Li2TiTeO6 in No. 13 by hybrid DFT (HSE06) -> theoretical energy gap 4.14 eV; vs measured: Li2TiTeO6 (Pnn2): band gap 3.67 eV